We ran PBE on a (11-20) slab of zirconium carbide (ZrC) (R3m) (d_slab = 9.9 Å) and found that its surface energy γ is 2.06 J m⁻². In experiments on ZrC (Fm-3m), the mean surface energy is 0.9 J/m². We ran PBEsol on Cu4OSe(1 1 0) (P-43m) (d_slab = 6.6 Å) and found that its conduction band minimum below the vacuum level is 4.61 eV. We ran HSE06@PBE on ZnCdHg10Te12 (P1) and found that its computed E_gap is 0.75 eV. We ran r2SCAN on a (1 1 0) slab of lithium nitride hydride (Li4NH) (I41/a) (d_slab = 3.4 Å) and found that its height difference between the highest and lowest nuclei in the film is 2.026 Å and its minimum interatomic distance is 1.824 Å. We ran r2SCAN on the point defect Al_Sn (next to 4 Sn) in Sn2SiGe3 (P3m1) (1 out of 12) and found that its substitution energy E_sub is -0.38 eV. We ran SevenNet-0 (machine-learned potential) on PdNi6AgIn4 (Pmm2) and found that its E_f is -0.05 eV atom⁻¹. We ran PBE on CoNiAl2(1 1 0) (P4/mmm) (d_slab = 6.0 Å) and found that its workfunction is 4.81 eV. When a (10-10) slab of yuanjiangite (AuSn) (d_slab = 3.8 Å) is calculated with PBEsol, the surface energy γ is 0.61 J m⁻². When the (001) surface of orthorhombic NiGe (Pnma) (8.6 Å film) is calculated with RPBE (remark: doubtful: it includes the strain energy of another functional's geometry), the surface energy γ is 1.33 J m⁻². When CoV2Se4 (C2/m) is calculated with PBEsol, the lattice parameter a is 12.46 Å, the b is 3.327 Å, the unit-cell edge length c is 6.018 Å, the ρ is 7.072 g/cc, the ⟨dNN⟩ is 2.393 Å and the conventional unit-cell parameter β is 116.2 °. We ran GFN1-xTB (tight binding) on the point defect Bi_Se (site 5 of 8) in TaWMo2Se8 (P3m1) (1 out of 24) and found that its density of states within about 0.4 eV of the Fermi energy is 0.211 states/eV per atom. When a vanadium-for-Zr substitution in ZrWC2 (R-3m) (1 out of 7) is calculated with LDA (remark: doubtful: it includes the strain energy of another functional's geometry), the substitution energy E_sub is 1.82 eV. When a neutral Te-on-Pb antisite (next to 2 Se and 4 Te) in Sn2Pb3Se4Te (I4mm) (30-atom cell, from the pure elements) is calculated with LDA, the ΔEf is 1.54 eV. We ran PBE on GaBP2 (P3m1) and found that its K0 is 103 GPa. We ran rev-vdW-DF2 on a two-dimensional crystal of GeBiSbTe4 (R3m) (1L) (remark: doubtful) and found that its conduction band minimum below the vacuum level is 4.96 eV. We ran PBEsol on C54 titanium disilicide(0 0 1) (d_slab = 4.2 Å) (remark: doubtful: it includes the strain energy of another functional's geometry) and found that its surface energy γ is 2.08 J m⁻². When Mg2SSe(11-20) (R3m) (d_slab = 18.2 Å) is calculated with LDA, the surface energy γ is 0.62 J m⁻². We ran PBE on the neutral point defect V_B (next to 1 N) in B2NP (R3m) (28 atoms/cell) and found that its maximum change in position of a host atom is 0.220 Å. We ran r2SCAN on Na2PtC2 (P-3m1) and found that its computed E_gap is 0.42 eV. When AgCuAl2(11-20) (R3m) (d_slab = 5.8 Å) is calculated with PBEsol, the workfunction is 4.11 eV. When the (001) surface of rock-salt ScN (Fm-3m) (20.3 Å film) is calculated with PBE, the surface energy γ is 1.17 J m⁻². We ran BLYP on CoWP(0 1 0) (Pnma) (d_slab = 7.4 Å) and found that its computed E_gap is 0.00 eV. We ran PBEsol on the point defect P_Si (site 4 of 5) in Sn3Si5 (P3m1) (1 out of 20) and found that its substitution energy E_sub is -0.14 eV. When a two-dimensional crystal of In2O2ClBr (Pmm2) (1L) is calculated with PBE+D3 (remark: doubtful), the conduction band minimum below the vacuum level is 5.02 eV. When NbMoSe4 (Cm) is calculated with vdW-DF-cx, the E_f is -0.78 eV atom⁻¹. We ran LDA on a (1 0 1) slab of iron distannide (FeSn2) (I4/mcm) (d_slab = 4.1 Å) (remark: not the ground state) and found that its density of states within about 0.2 eV of the Fermi energy is 0.713 states/eV per atom, its spin polarisation of the electronic states near the Fermi level is -4.55 % and its largest atomic spin magnetic moment is 2.110 μ_B. When HfZrCN (R3m) is calculated with vdW-DF-cx, the density of states within about 0.4 eV of the Fermi energy is 0.235 states/eV per atom. When beta-silicon nitride is calculated with r2SCAN, the computed min. direct gap is 5.198 eV. When Si3N4 (Fd-3m) is measured, the band gap is 5.05 eV. When the point defect As_Sn (next to 3 Au and 3 Cu) in Au3CuSn4 (P-3m1) (1 out of 16) is calculated with PBE (remark: doubtful), the substitution energy E_sub is 0.59 eV. We ran PBE on the (10-10) surface of hcp Pt (P63/mmc) (4.8 Å film) and found that its ⟨dNN⟩ is 2.755 Å, its height difference between the highest and lowest nuclei in the film is 2.393 Å and its minimum interatomic distance is 2.755 Å. When WMoN2(1 0 0) (Imm2) (d_slab = 5.7 Å) is calculated with LDA, the workfunction is 4.47 eV. When the point defect Ir_Rh in B2 rhodium aluminide (1 out of 16) is calculated with PBE, the lattice parameter a is 3.002 Å, the average nearest-neighbor distance at the 8-coordinate dopant site is 2.603 Å and the relative change in mean atomic volume is 0.101 %.